First-principles data

Within r²SCAN, Ga₂Au₆Sr [No. 12] is found to have an interband part of Im ε(ω) at a photon energy of 0.5 eV of 92, an interband part of Im ε(ω) at a photon energy of 0.75 eV of 58, an interband part of Im ε(ω) at a photon energy of 1 eV of 38, an interband part of Im ε(ω) at a photon energy of 1.25 eV of 27, an interband part of Im ε(ω) at a photon energy of 1.5 eV of 21 and an interband part of Im ε(ω) at a photon energy of 2 eV of 15.

Within r²SCAN+rVV10, Y₂SiTe [No. 160] is found to have a DOS at the Fermi level (SOC included) of 0.11 per eV per atom.

Within r²SCAN+U+rVV10, Cs3TlV2Br9 [C2/m] is found to have an electron band mass of 33.00 m0.

Ag₂ScY [No. 123] was studied in r²SCAN, where its plasma energy ħω_p equals 4.89 eV, its rms band velocity at the Fermi level equals 5.77 ×10⁵ m/s, its product of resistivity and mean free path equals 12.2 ×10⁻¹⁶ Ω m², its smallest principal plasma frequency equals 4.79 eV, its max. plasma freq. equals 5.08 eV and its best-axis ρλ equals 11.0 ×10⁻¹⁶ Ω m².

IrRa₃O₆ [No. 12] was studied in r²SCAN, where its energy above the ground-state hull equals 0.0 meV/atom, its cohesive energy per atom equals 4.97 eV atom⁻¹, its ρ_calc equals 8.95 g/cc and its DFT+SOC formation energy equals -2.118 eV atom⁻¹.

Within r²SCAN, Co3Pd3Pt2 [Cmmm] is found to have a logarithmic derivative of the magnetic moment with respect to volume of 0.21 and an inverse volume compressibility of 200 GPa.

Within HSE06, BaSbO₃ [No. 12] is found to have a theoretical band gap of 1.51 eV. Experiment gives BaSbO3 (breathing-distorted cubic perovskite, Fm-3m) a smallest direct gap of 2.54 eV (powder, 300 K, diffuse reflectance spectroscopy).

B2 RhFe [No. 221] was studied in r²SCAN, where its interband part of Im ε(ω) at a photon energy of 3 eV equals 25 and its interband part of Im ε(ω) at a photon energy of 5 eV equals 6.6.